formula	space group	system	theory	remark	result	experiment
CV3	Cmcm	Cr_V defect (15-fold site), 1-in-18 replacement	r2SCAN+SOC	-	near-Fermi-level density of states (DOS, window half-width ≈ 0.4 eV) 0.514 states/eV per atom	-
Au11PtZn4	R3m	-	HSE06	doubtful	near-Fermi-level density of states (DOS, window half-width ≈ 0.4 eV) 0.295 states/eV per atom	-
CuAu-type NiPt	-	-	PBEsol	-	near-Fermi-level density of states (DOS, window half-width ≈ 0.4 eV) 1.511 states/eV per atom; near-EF spin polarization -32.86 %; largest atomic spin magnetic moment 0.684 μB	Ni0.5Pt0.5 (alloy, Fm-3m): ordered moment 0.28 μB (for Ni, magnetic diffuse neutron scattering)
NbMo3S3Se5	Cm	Bi substituting for S (next to 2 Mo and 1 Nb), 1 in 6	HSE06+D3(BJ)	doubtful: the average over energy may be far from the value at the Fermi level itself, and can even change the other way	near-Fermi-level density of states (DOS, window half-width ≈ 0.4 eV) 0.160 states/eV per atom	-
B2MoSc	Amm2	Vac_B^{×} defect (8-fold site), cell size N_atoms = 28	HSE12+SOC	-	near-Fermi-level density of states (DOS, window half-width ≈ 0.4 eV) 0.295 states/eV per atom	-
NbMoCr4	F-43m	W substituting for Mo, 1 in 4	r²SCAN	-	near-Fermi-level density of states (DOS, window half-width ≈ 0.4 eV) 1.196 states/eV per atom	-
CuHfPd	P4/nmm	-	GAM	-	near-Fermi-level density of states (DOS, window half-width ≈ 0.4 eV) 0.436 states/eV per atom	-
ThCr2Si2-type As2BaRh2	-	-	r²SCAN	-	near-Fermi-level density of states (DOS, window half-width ≈ 0.4 eV) 0.668 states/eV per atom	-
Co2FeNRh	P2/m	C_N defect, 1-in-6 replacement	HSE06	-	near-Fermi-level density of states (DOS, window half-width ≈ 0.4 eV) 0.240 states/eV per atom; near-EF spin polarization -61.84 %; net spin magnetisation per cell 47.86 μB; largest atomic spin magnetic moment 3.272 μB	-
PtS3SnTe	P3m1	-	HSE06	doubtful	near-Fermi-level density of states (DOS, window half-width ≈ 0.4 eV) 0.176 states/eV per atom	-
Co2FeNiSe6	R3	Cd_Co defect (site 1 of 2), 1-in-6 replacement	HISS	-	near-Fermi-level density of states (DOS, window half-width ≈ 0.4 eV) 0.212 states/eV per atom; near-EF spin polarization 71.34 %; net spin magnetisation per cell 9.239 μB; largest atomic spin magnetic moment 3.887 μB	-
In2PtSc	C2/m	O_i^{×} defect, cell size N_atoms = 32	HISS	-	near-Fermi-level density of states (DOS, window half-width ≈ 0.4 eV) 0.343 states/eV per atom	-